Simulation summary

OFR2 gives half-Heusler HfCoSb (F-43m) a shear modulus (isotropic average) of 90.0 GPa, an aggregate Young's modulus of 227 GPa, an isotropic Poisson's ratio of 0.260, an elastic stiffness constant C11 of 302 GPa, an elastic stiffness constant C12 of 84.6 GPa and an elastic stiffness constant C13 of 84.6 GPa. In the lab, HfCoSb (F-43m) shows a Young's modulus of 192 GPa (half-Heusler, polycrystal, spark plasma sintered, PEM).
revPBE gives NaClO3 (P213) an electronic dielectric constant of 2.20. In the lab, it shows an electronic permittivity of 2.26 (square of refractive index, labelled sodium D line).
RPBE predicts that hcp Tc (P6_3/mmc) has a unit cell dimension a of 2.764 Å and a c of 4.422 Å. As measured, it has a = 2.74, c = 4.399 Å (hcp, 293 K).
rev-vdW-DF2 predicts that cubic CaF2 (Fm-3m) has a mean atomic volume of 14 Å³/atom. Experimentally, it has a volume of 13.59 Å³/atom (298 K, diffraction).
r2SCAN meta-GGA predicts that cubic EuF2 has a unit cell dimension a of 5.803 Å. Measurements on EuF2 (Fm-3m) find a = 5.796 Å (diffraction).
DFT (PBEsol) predicts that B1 BaO has a highest Γ-point phonon frequency including LO-TO splitting of 394 cm-1 and a LO phonon frequency at Γ of 394 cm-1. Measurements on it find a zone-centre LO phonon of 13.02 THz (rock salt, 300 K, inelastic neutron scattering).
optB88-vdW gives spinel HgCr2S4 a theoretical bandgap energy of 0.0 eV. Experiment gives it an optical gap of 1.4 eV (spinel, 298 K).
rev-vdW-DF2 gives RuO2 (P42/mnm) a theoretical bandgap energy of 0.0 eV. In experiments on it, the band gap is 0 eV (a metal, no gap).
vdW-DF3-opt2 gives spinel HgCr2Se4 a unit cell dimension a of 10.796 Å. In the lab, it shows a = 10.753 Å (cubic).
r2SCAN meta-GGA predicts that layered perovskite Sr2Nb2O7 (Cmc2_1) (after r2SCAN+rVV10 structural relaxation) (remark: of the electrons alone, at long wavelengths) has a RI of 2.09 and a double refraction of 0.127. As measured, it has a refractive index of 2.16 (at 589 nm, middle principal value).
r2SCAN+D3 predicts that rock-salt SrS (Fm-3m) has a transverse optical phonon frequency at the Γ point of 191 cm-1. Experiment gives it a zone-centre TO phonon of 194 cm⁻¹ (NaCl type).
DFT (PBE) predicts that ottemannite Sn2S3 (Pnma) has a theoretical bandgap energy of 0.8 eV. In experiments on it, the band gap is 1.1 eV (single crystal, 300 K, indirect, XPS and IPES).
r2SCAN meta-GGA predicts that YCo3B2 (P6/mmm) has a unit cell dimension a of 5.032 Å and a c of 2.942 Å. As measured, it has a = 5.031, c = 3.036 Å (polycrystal, powder XRD).
r2SCAN with independent particles and HSE06's gap, where absorption reaches 1 per μm gives orthorhombic NaIn(TeO3)2 (Pbca) (with r2SCAN cell and atomic positions) a theoretical optical gap of 4.59 eV.
SCAN gives B3 BeTe a shear modulus (isotropic average) of 42.8 GPa, an aggregate Young's modulus of 104 GPa, an isotropic Poisson's ratio of 0.209, an elastic stiffness constant C11 of 101 GPa, an elastic stiffness constant C12 of 38.4 GPa and an elastic stiffness constant C13 of 38.4 GPa. As measured, BeTe (F-43m) has a C11 of 89 GPa (film, Raman frequencies of folded acoustic phonons).
BLYP predicts that Ca2AlTaO6 (P21/c) has a formation energy from the elements of -3.2 eV per atom.
DFT-LDA predicts that monoclinic SmNbO4 (C2/c) has an electronic dielectric constant of 4.98.
r2SCAN+D4 gives GdPdBi (F-43m) a formation energy from the elements of -1.0 eV per atom.
r2SCAN+D4 gives o-LuFeO3 a unit cell dimension a of 5.544 Å, a lattice constant b of 7.541 Å and a c of 5.176 Å. When it is measured, a = 5.547, b = 7.565, c = 5.213 Å (diffraction, on the paper's own axes).
DFT (PBE) gives tetragonal LiYF4 (I4_1/a) a unit cell dimension a of 5.232 Å and a c of 10.822 Å. Experiment gives it a = 5.175, c = 10.74 Å (scheelite type).
vdW-DF2 predicts that rock-salt KBr (Fm-3m) has a formation energy from the elements of -1.9 eV per atom. When KBr (Fm-3m) is measured, the formation enthalpy is -392.17 kJ/mol (298 K).
DFT (PBE) predicts that orthorhombic KVO3 (Pbcm) has a unit cell dimension a of 5.355 Å, a lattice constant b of 10.931 Å and a c of 5.746 Å. In experiments on it, a = 5.176, b = 10.794, c = 5.68 Å (diffraction, on the paper's own axes).
PBE+D3 predicts that NaInSe2 (R-3m) has a mean atomic volume of 24 Å³/atom. Measurements on it find a volume of 23.79 Å³/atom (diffraction).
r2SCAN+D4 predicts that cubic CeRh3 (Pm-3m) has a magnetic moment per atom of 0.0 μB per atom.
PBE+D3 gives rhombohedral Bi2MnTe4 (R-3m) (remark: D3 may have made this false) an elastic stiffness constant C33 of 50.7 GPa, an elastic stiffness constant C44 of 30.5 GPa and an elastic stiffness constant C66 of 24.8 GPa.
optB86b-vdW gives cubic Eu (Im-3m) a shear modulus (isotropic average) of 9.63 GPa, an aggregate Young's modulus of 24.2 GPa, an isotropic Poisson's ratio of 0.258, an elastic stiffness constant C11 of 20.8 GPa, an elastic stiffness constant C12 of 14.6 GPa and an elastic stiffness constant C13 of 14.6 GPa. Experiment gives Eu (bcc, Im-3m) a shear modulus of 7.9 GPa (300 K), a Young's modulus of 18.2 GPa and a Poisson's ratio of 0.167.
PBE0 gives ferberite (FeWO4) a theoretical bandgap energy of 3.2 eV.
HSEsol predicts that rhombohedral TiF3 (R-3c) has a spin moment per Ti atom of 0.70 Bohr magnetons.
G0W0 from PBE gives tetragonal Na3WO4Cl (P4/nmm) (with r2SCAN cell and atomic positions) a theoretical bandgap energy of 7.4 eV.
revTPSS predicts that rhombohedral K2Ca(CO3)2 (R-3m) has a B0 of 41 GPa. In the lab, it shows a bulk modulus of 46.9 GPa (single crystal, 295 K, single-crystal and powder synchrotron XRD in a diamond anvil cell).
r2SCAN+rVV10 gives ZnTe (F-43m) a sound velocity, longitudinal of 3.88 km s⁻¹, a transverse sound velocity of 2.10 km s⁻¹ and a characteristic Debye temperature Θ of 227 K. When it is measured, the longitudinal speed of sound is 3.8 km/s (298 K) and the Debye temperature is 222 K.
PET-OMATPES (a learned potential that was trained on r2SCAN), at its own relaxed structure and not DFT's predicts that zinc-blende AlAs (F-43m) has a mean atomic volume of 23 Å³/atom. Experiment gives AlAs (F-43m) a volume of 22.67 Å³/atom (diffraction).